Calculated properties

With MACE-MPA-0 (machine-learned potential), we obtain for Ga$_7$SbAs$_8$ [Pm] (remark: without LO-TO splitting) a highest zone-center phonon frequency of 246 cm-1. Calculations on Zn2TiSiO6 [P4/mmm] with rigid-ion Morse (force field) yield a bulk modulus of 188 GPa. Calculations on Se [C2/m] (pressurized to 6 GPa) with PBEsol+D3(BJ) yield a theoretical band gap of 0.0 eV. In the lab, Se (hexagonal selenium, P3121) at ambient pressure shows a band gap of 1.8 eV (quoted experimental value). Calculations on AgCu$_3$Ni$_2$Sn$_2$ [R3m] with MACE-MPA-0 (machine-learned potential) (remark: without LO-TO splitting) yield a highest zone-center phonon frequency of 193 cm-1. With PET-OMat-S (machine-learned potential), we obtain for VNi$_3$GeSi$_3$ [Pm] a formation energy of -0.3 eV/atom. Calculations on a sheet of H$_2$ZnO$_2$ (both in-plane lattice constants changed by +1%) with hybrid DFT (HSE06) yield an electron affinity of 1.2 eV. Calculations on wurtzite AlN (+1% isotropic strain within the (10$\bar{1}$0) plane) with MS2 yield a theoretical smallest direct gap of 4.319 eV. In experiments on unstrained AlN (P63mc), the band gap is 6.1 eV. Calculations on rhombohedral BiFeO3 [R3c] with rSCAN yield a largest spin moment on one atom of 3.935 μB. Experimentally, it has an ordered moment of 3.9 μB (for Fe, give or take 0.2, including the spin that spreads onto neighbouring oxygen, at 5 K, by inelastic neutron scattering, on a single crystal).